DFT results

Mg5TiAl2 (space group C222) | SOGGA | volume: 19.4 Å³ per atom
BaCaIn2Al2Te8 (space group P422), under biaxial strain of -2% in the (001) plane | OFR2 | volume: 33.2 Å³ per atom
Ca6Mg2CuAg3 (space group I4mm) | DFT (PBEsol) | volume: 25.7 Å³ per atom
Sr2BaIn (space group P4mm) | MS1 | volume: 47.8 Å³ per atom
kesterite Cu2ZnSnSe4 (space group I-4), +0.5% biaxial strain in the (100) plane | r2SCAN+rVV10 | volume: 22.8 Å³ per atom [observed: unstrained Cu2ZnSnSe4 (I-42m): volume = 22.93 Å³/atom (diffraction)]
MgRuAl (space group Pmmm) | SCAN | volume: 18.0 Å³ per atom
CoZn3Te4 (space group P-42m) | HSE06 hybrid DFT | volume: 28.8 Å³ per atom
InGa2AlAs4 (space group Amm2) | DFT (PBEsol) | volume: 24.0 Å³ per atom
AlB3N4 (space group P-43m), -1.5% uniaxial strain along [111] | GFN1-xTB (tight binding) | volume: 7.2 Å³ per atom
CdIn2PbO6 (space group R3) | HSE06 hybrid DFT | volume: 13.2 Å³ per atom
Ga2AlIn2As5 (space group R3m) | AM05 | volume: 25.0 Å³ per atom
Ba2LaBiO6 (space group Fm-3m) | B1WC | volume: 16.8 Å³ per atom